Computed values

optB88-vdW gives tetragonal ordered Mg₀.₅Hg₀.₅I₂ (#115) (remark: without LO-TO splitting) a highest optical phonon frequency at Γ of 309 cm^-1. GGA-PBE gives a freestanding sheet of ZrVSe₄ (ε_biax = +3.6% in plane) a work function of 5.62 eV. HSE gives tetragonal ordered Ga₀.₅Al₀.₅As (#115) a computed direct gap Eg,dir of 1.992 eV. BLYP gives CuInNF (P3m1) a volume of 16.7 Å3/atom. optB88-vdW gives a freestanding sheet of PtSnS₄ a harmonic average of the effective mass of holes over crystal directions of 0.483 m_0. GGA-PBEsol gives MgFeO3 (R-3) (-1% uniaxial strain along [0001]) a computed band gap of 0.00 eV. GGA-PBE gives trigonal SnGe₂Se₃ (#164) (+1% biaxial strain parallel to (0001), zero out-of-plane strain) an E_strain of 1.713 meV per atom and an avg. in-plane stress (+ = tension) of 1.199 GPa. In experiments on unstrained ZnS (15-layer polytype, R3m), the volume is 19.85 Å³/atom (diffraction). Stillinger-Weber (force field) gives 15R-ZnS (R3m) (+1% uniaxial strain along [1-100]) a volume of 19.8 Å3/atom. GGA-PBEsol predicts that rhombohedral Ni₃Ru₂Ta₂Si₈ (#160) ((0001) in-plane biaxial strain of +0.5%) has a DOS within ~0.4 eV of EF of 0.472 states/eV per atom, an E_strain of 0.416 meV per atom and an avg. in-plane stress (+ = tension) of 0.895 GPa. GGA-PBE gives Sr2HfZrO6 (P4/mmm) a CBM effective mass of 0.52 m_0. HSE06@PBE predicts that TlInBi2F8 (Cm) (+1% uniaxial strain along [100]) has a computed direct gap Eg,dir of 4.560 eV. In experiments on unstrained ZrO2 (phase not stated), the band gap is 5.8 eV. GGA-PBEsol predicts that anatase-type ZrO₂ (-1% uniaxial deformation along [001]) has a computed band gap of 3.84 eV. GGA-PBE predicts that tetragonal YSi₂TaO₈ (#119) (-2% uniaxial deformation along [100]) has a c-axis lattice parameter of 6.021 Å, a calculated density of 5.640 g/cm³, a mean nearest-neighbour distance of 1.721 Å, a shortest center-to-vertex distance in the Ta coordination polyhedron of 2.069 Å, a d_max from Ta to its first coordination shell of 2.203 Å and an average transverse strain of 0.340 %. GGA-PBE gives trigonal ordered Cd₀.₅Zn₀.₅Te (#156) (uniaxial strain ∥ [112̄0]: -3%, transverse dimensions constant) (remark: without LO-TO splitting) a highest optical phonon frequency at Γ of 171 cm^-1. LDA gives RePt9 (P-6m2) a volume of 14.7 Å3/atom. HSE predicts that Zr3Si3N8 (R3) has a computed band gap of 3.70 eV. HSE06@PBE predicts that rhombohedral CsGeCl₃ (#160) (+1.5% uniaxial deformation along [11̄00]) has a computed band gap of 2.83 eV. Measurements on Ni (Fm-3m) find a Debye temperature of 450 K (calorimetric, low-temperature limit). r²SCAN predicts that Ni has a Debye temperature derived from elastic moduli of 522.9 K. HSE predicts that a freestanding sheet of ordered GeS₀.₅Se₀.₅ has an ionisation energy of 4.41 eV. GGA-PBEsol gives tetragonal SnZnHgS₄ (#82) a CBM effective mass of 0.17 m_0. GGA-PBEsol predicts that a freestanding sheet of C (uniaxial ΔL/L0 = +2% along the in-plane direction orthogonal to a shortest lattice vector) has a frequency of the lowest Γ-point optical mode (negative values denote imaginary frequencies) of 875.5 cm^-1. PBE+D3(BJ) gives AlB3N3P (Pmm2) a computed band gap of 1.46 eV. r²SCAN gives cubic TiZrBa₂O₆ (#225) (remark: without LO-TO splitting) a highest optical phonon frequency at Γ of 780 cm^-1. GGA-PBE gives cubic Ga₄ZnCdO₈ (#216) (-2.4% uniaxial deformation along [110]) a CBM effective mass of 0.22 m_0. GGA-PBE gives hexagonal YH₃O₃ (#176) (same cell size and shape as PrH₃O₃) a CBM effective mass of 0.54 m_0. GGA-PBEsol predicts that a freestanding sheet of ordered WSe₁.₅S₀.₅ (ε_biax = +4.8% in plane) (remark: doubtful) has an ionisation energy of 5.06 eV. MACE-MPA-0 (machine-learned potential) gives orthorhombic CdV₂Sc₂Mg (#65) ((001) in-plane biaxial strain of +0.8%) an E_strain of 0.627 meV per atom and an avg. in-plane stress (+ = tension) of 0.630 GPa. As measured, BaO (Fm-3m) has a density of 6.001 g/cm³ (rock salt, 296 K, X-ray density) and a = 5.523 Å (face-centred cubic). GGA-PBE gives rock-salt BaO a calculated density of 5.886 g/cm³, a mean nearest-neighbour distance of 2.786 Å, a unit cell dimension a of 5.572 Å and an avg. NN distance at the Ba site (6 neighbors) of 2.786 Å. HSE predicts that monoclinic ordered Hf₀.₅Ti₀.₅I₄ (#3) has a computed direct gap Eg,dir of 2.019 eV. GGA-PBE gives trigonal TiZrHfSe₆ (#156) a computed band gap of 0.00 eV. PET-OMat-S (machine-learned potential) gives orthorhombic SiPN₃ (#38) (remark: doubtful: the cell is unstable against strain in DFT) a G_Hill of 109.1 GPa, an isotropic Young's modulus in the Voigt–Reuss–Hill (VRH) scheme of 280.6 GPa, an isotropic Poisson ratio (VRH) of 0.286, a longitudinal wave velocity of the polycrystalline aggregate of 10.93 km s⁻¹, a shear sound speed (polycrystalline) of 5.987 km s⁻¹ and a Debye temperature derived from elastic moduli of 892.9 K. LAK gives Al3Hf2C2N3 (Imm2) a CBM effective mass of 0.39 m_0.